AM05 run on Ag1 Hf2 in I4/mmm, No. 139, -1.5% biaxial strain in the (001) plane (remark: doubtful: differences from other cells or methods may come from unequal k-meshes, smearings or other settings; without LO-TO splitting) finished: top optical phonon = 161 cm-1
PET-OMAD-S (machine-learned potential) run on C4 Hf1 Si3 in P3m1, No. 156 (remark: without LO-TO splitting) finished: top optical phonon = 892 cm-1
GGA-PBEsol run on WTaFe2 in Fm-3m (remark: without LO-TO splitting) finished: top optical phonon = 209 cm-1
GGA-PBE run on Nb1 P1 in P-6m2, No. 187 (remark: without LO-TO splitting) finished: top optical phonon = 360 cm-1; vs experimental value: Nb1 P1 (non-centrosymmetric body-centred tetragonal (NbAs type), I41md): highest zone-centre phonon 389.2 cm⁻¹ (single crystal, 300 K, polarized micro-Raman)
PET-OMAD-S (machine-learned potential) run on Ge3 Si3 Sn2 in P3m1, No. 156, at 4 GPa (remark: without LO-TO splitting) finished: top optical phonon = 464 cm-1
GGA-PBEsol run on behierite (BTaO4) (remark: without LO-TO splitting) finished: top optical phonon = 987 cm-1
GGA-PBE run on Li2ZnNb2O7 in I4/mmm (remark: without LO-TO splitting) finished: top optical phonon = 785 cm-1
DFT-LDA run on Ni1 Si1 in Pmmn, No. 59, -1.5% uniaxial strain along [100] (remark: without LO-TO splitting) finished: top optical phonon = 428 cm-1; vs experimental value: Ni1 Si1 (Pnma): highest zone-centre phonon 398 cm⁻¹ (film, Raman scattering at room temperature)
MACE-MPA-0 (machine-learned potential) run on Al2 La1 Lu1 O6 in I-42m, No. 121 (remark: without LO-TO splitting) finished: top optical phonon = 748 cm-1
PET-MAD-S 1.6 (machine-learned potential) run on wurtzite InSb in P63mc, +2% biaxial strain in the (10-10) plane, other dimensions held (remark: without LO-TO splitting) finished: top optical phonon = 168 cm-1; vs experimental value: unstrained InSb (zinc blende, F-43m): highest zone-centre phonon 180 cm⁻¹ (Raman spectroscopy)
GGA-PBE run on Pb2 S1 Se1 in R-3m, No. 166, +1.5% biaxial strain in the (0001) plane, other dimensions held (remark: without LO-TO splitting) finished: top optical phonon = 175 cm-1
PET-OMat-S (machine-learned potential) run on 4H-Ge in P63/mmc, -1.2% biaxial strain in the (0001) plane (remark: without LO-TO splitting) finished: top optical phonon = 285 cm-1; vs experimental value: unstrained Ge (diamond type, Fd-3m): highest zone-centre phonon 301 cm⁻¹ (Raman scattering)
GGA-PBE run on In1 Te1, free-standing 2D crystal (remark: without LO-TO splitting) finished: top optical phonon = 194 cm-1
GGA-PBEsol run on Rb1 Te2 Y1 in P63/mmc, No. 194 (remark: without LO-TO splitting) finished: top optical phonon = 190 cm-1
SevenNet-0 (machine-learned potential) run on Hf1 O4 Sr2 in I4/mmm, No. 139, on the lattice of Sr2TiO4 (remark: without LO-TO splitting) finished: top optical phonon = 767 cm-1
optB88-vdW run on Ca3 La3 Sn2 in Pmmm, No. 47 (remark: without LO-TO splitting) finished: top optical phonon = 190 cm-1